We ran optB88-vdW on SnO<sub>2</sub> (space group #227) and found that its average volume per atom is 29.5 Å³ per atom. In experiments on SnO2 (P42/mnm), the volume is 11.92 Å³/atom (diffraction).

We ran PET-OMat-S (machine-learned potential) on BaIn<sub>2</sub>Si<sub>2</sub> (space group #99) and found that its average volume per atom is 32.6 Å³ per atom.

When SiGe<sub>11</sub> (space group #156) is calculated with GFN1-xTB (tight binding), the average volume per atom is 24.1 Å³ per atom.

When WMoS<sub>2</sub>Se<sub>2</sub> (space group #6) (-3% (001) biaxial strain) is calculated with GFN1-xTB (tight binding) (remark: doubtful: it relaxed to a cell whose proportions differ from the given one's by over 8%), the average volume per atom is 17.1 Å³ per atom.

When beta-SiC (under uniaxial strain of +2.4% in the [110] direction) is calculated with GGA-PBEsol, the average volume per atom is 10.6 Å³ per atom. When unstrained SiC (F-43m) is measured, the volume is 10.35 Å³/atom (diffraction).

When fcc Sb is calculated with GGA-PBEsol (remark: doubtful), the average volume per atom is 26.2 Å³ per atom. Experiment gives it a volume of 24.49 Å³/atom (diffraction).

When Hf<sub>2</sub>TiSiO<sub>8</sub> (space group #119) (under uniaxial strain of -1.2% in the [110] direction) is calculated with GGA-PBEsol, the average volume per atom is 11.3 Å³ per atom.

When RuNi<sub>3</sub>N (space group #12) is calculated with PET-OMat-S (machine-learned potential), the average volume per atom is 10.8 Å³ per atom.

We ran PET-MAD-S 1.6 (machine-learned potential) on HfO2 (space group Pca21) (-1.6% uniaxial strain along [010]) and found that its average volume per atom is 11.1 Å³ per atom. In the lab, unstrained HfO2 (P21/c) shows a volume of 11.53 Å³/atom (diffraction).

We ran MACE-MPA-0+D3(BJ) (machine-learned potential) on Pb3Hf2O7 (space group I4/mmm) (at 1.5 GPa) and found that its average volume per atom is 14.8 Å³ per atom.

When tetragonal SrTiO<sub>3</sub> (space group #140) is calculated with PET-OMat-S (machine-learned potential), the average volume per atom is 12.2 Å³ per atom. As measured, it has a volume of 11.84 Å³/atom (diffraction).

We ran GGA-PBE on Be<sub>2</sub>Cd<sub>2</sub>SeTe<sub>3</sub> (space group #160) and found that its average volume per atom is 27.6 Å³ per atom.

When MoSi3C4 (space group Cm) (-2% uniaxial strain along [001]) is calculated with GGA-PBE, the average volume per atom is 11.1 Å³ per atom.

We ran r²SCAN on Ru<sub>5</sub>Cu<sub>2</sub>Al<sub>7</sub> (space group #123) and found that its average volume per atom is 13.2 Å³ per atom.

We ran PBE+rVV10L on MoN (space group #194) and found that its average volume per atom is 10.0 Å³ per atom. In the lab, MoN (P63mc) shows a volume of 10.01 Å³/atom (diffraction).

We ran PBE+D3(BJ) on VZr<sub>3</sub>S<sub>2</sub>Se<sub>6</sub> (space group #6) and found that its average volume per atom is 22.4 Å³ per atom.